Crystal & Space group & Method & Result & experiment \\
\hline
AgSr & No. 63 & r²SCAN & average volume per atom 32 Å^3/atom & AgSr (Pnma): volume 31.59 Å³/atom (diffraction) \\
BaPtSi & No. 198 & r²SCAN & ΔE$_f$ -1.1 eV atom⁻¹ & - \\
InNbO$_3$ (0001) surface & No. 148 & r²SCAN & VBM depth below vacuum 4.7 eV & - \\
LaCo2AsN & Cmcm & r²SCAN & compression modulus 139 GPa & - \\
Ag$_2$S$_4$SnZn & No. 121 & HSE06 & computed direct band gap 1.34 eV & - \\
Cl$_9$Cs$_3$Nb$_2$ & No. 194 & r2SCAN+rVV10 & largest atom-resolved magnetic moment 0.55 μ_B; saturation magnetization 0.00 T; ferromagnetic stabilization energy relative to the lowest competing magnetic order -5 meV per magnetic atom & - \\
Cu$_2$RhZr (213) surface & No. 139 & r2SCAN+rVV10 & E$_{surf}$ 2.3 J m⁻² & - \\
ordered In$_{0.5}$Al$_{0.5}$Sb & No. 122 & r2SCAN+rVV10 & average volume per atom 32 Å^3/atom & - \\